Calculated properties

Task: estimate the GW (G₀W₀@PBE) result for BAlN2 (P3m1).
Answer: computed direct band gap 6.490 eV

Task: estimate the GW (G₀W₀@PBE) result for ordered Ge0.25Si0.75O2 (C2).
Answer: computed direct band gap 8.076 eV

Task: estimate the HSE06@PBE result for the lanthanum lead hafnium oxide La2PbHfO6 (R-3) (under an applied pressure of 1.5 GPa).
Answer: computed direct band gap 3.713 eV

Q: What does HSE06 hybrid DFT give for ordered Hf0.5Ti0.5O2 (C2/m)?
A: The computed direct band gap is 4.524 eV.

Q: What does HSE06@PBE give for the zirconium chloride ZrCl4 (P2/c) (uniaxial strain ∥ [100]: +2.4%, transverse dimensions constant)?
A: The computed direct band gap is 5.228 eV.

Q: What does PBE0 give for zinc-blende InAs (F-43m) (uniaxial strain ∥ [111]: +1.5%, transverse dimensions constant)?
A: The computed direct band gap is 0.424 eV.
In the lab, unstrained InAs (zinc blende, F-43m) shows a band gap of 0.42 eV.

Q: What does GLLB-SC give for BePb2S2Se (P3m1) (lattice parameters set to BeCd2S2Se values)?
A: The computed direct band gap is 1.168 eV.

Q: What does PBE0@PBE give for K6Si2O7 (P21/c) (at 8 GPa)?
A: The computed direct band gap is 6.874 eV.

Q: What does HSE06@PBE give for ordered SnGe1.5Si0.5N4 (Cm) (under uniaxial strain of -1.2% in the [001] direction)?
A: The computed direct band gap is 2.419 eV.

Task: estimate the HSE06@PBE result for PbGe3Te4 (Pm).
Answer: computed direct band gap 0.905 eV

Q: What does HSE06 hybrid DFT give for the potassium scandium iodide K3ScI6 (Fm-3m)?
A: The computed direct band gap is 3.571 eV.

Q: What does vdW-DF2 give for O3-NaCoO2 (R-3m) (uniaxial strain ∥ [1-100]: +2.4%, transverse dimensions constant)?
A: The computed direct band gap is 0.912 eV.

Q: What does PBE0@PBE give for moganite (SiO2) (C2/c)?
A: The computed direct band gap is 8.622 eV.
Experiment gives SiO2 (P42/mnm) an optical gap of 8.75 eV (single crystal, 290 K, optical absorption threshold).

Q: What does DFT (PBE) give for the magnesium zinc oxide Mg5ZnO6 (P31m) (sheared by +1.5% between the [11-20] and [0001] axes)?
A: The computed direct band gap is 2.917 eV.

Task: estimate the mBJ result for YLuScAlO6 (R3) (on the lattice of LuInScAlO6).
Answer: computed direct band gap 5.632 eV

Task: estimate the HSE06 hybrid DFT result for wurtzite AlN (P63mc).
Answer: computed direct band gap 5.748 eV
Measurements on it find a band gap of 6.2 eV (2H, 300 K).

Q: What does DFT (PBEsol) give for ordered Mg0.5Cd0.25Zn0.25S (I-42m) (under biaxial strain of +2.4% in the (001) plane, other dimensions fixed)?
A: The computed direct band gap is 1.948 eV.

Task: estimate the DFT (PBE) result for PbFCl-type BaFI (under uniaxial strain of -1.5% in the [110] direction).
Answer: computed direct band gap 4.075 eV

Q: What does HSE06@PBE give for the indium gallium aluminum nitride In2Ga3AlN6 (Cm) (-1.2% (100) biaxial strain)?
A: The computed direct band gap is 2.076 eV.

Task: estimate the DFT (PBEsol) result for Cs2ClI (R-3m).
Answer: computed direct band gap 3.714 eV

Q: What does PBEsol0 give for the titanium oxide TiO2 (P3_221) (+1.5% (0001) biaxial strain)?
A: The computed direct band gap is 5.832 eV.
As measured, unstrained TiO2 (anatase, I41/amd) has a smallest direct gap of 3.98 eV (experiment quoted from earlier work).

Q: What does PBE+D3(BJ) give for the lead titanium iodide PbTiI6 (R3)?
A: The computed direct band gap is 0.865 eV.

Q: What does PBE0@PBE give for ordered In0.5Ga0.375Al0.125N (P-4)?
A: The computed direct band gap is 2.019 eV.

Q: What does SCAN give for ordered RuGe0.75Si0.25 (R3) (-2.25% (0001) biaxial strain)?
A: The computed direct band gap is 0.290 eV.

Task: estimate the rev-vdW-DF2 result for chalcopyrite AgAlTe2 (under uniaxial strain of -1.5% in the [100] direction).
Answer: computed direct band gap 1.254 eV
When unstrained AgAlTe2 (I-42d) is measured, the band gap is 2.3 eV.

Q: What does DFT (PBEsol) give for ordered Cd0.5Zn0.5S (P3m1) (lattice parameters set to CdZnSe2 values)?
A: The computed direct band gap is 0.968 eV.

Task: estimate the HSE06@PBE result for ordered Ga0.25Al0.75As (Amm2) (uniaxial strain ∥ [100]: +3%, transverse dimensions constant).
Answer: computed direct band gap 1.581 eV
When unstrained Ga0.25Al0.75As (alloy, F-43m) is measured, the smallest direct gap is 2.42 eV (300 K, Schottky barrier photoresponse).

Q: What does DFT (PBE) give for the indium aluminum nitride In5AlN6 (R3)?
A: The computed direct band gap is 0.191 eV.

Task: estimate the DFT (PBEsol) result for the lead zirconium oxide Pb3Zr2O7 (I4/mmm).
Answer: computed direct band gap 2.007 eV

Q: What does GLLB-SC give for Cs3Sb2I9 (P-3m1) (+2.4% (0001) biaxial strain)?
A: The computed direct band gap is 2.542 eV.

Q: What does GW (G₀W₀@PBE) give for ScBN2 (R3m)?
A: The computed direct band gap is 3.648 eV.

Task: estimate the DFT (PBE) result for hexagonal delafossite CuScO2.
Answer: computed direct band gap 2.367 eV
Experimentally, CuScO2 (3-layer polytype, R-3m) has an optical gap of 3.88 eV (powder, UV-vis absorption spectra).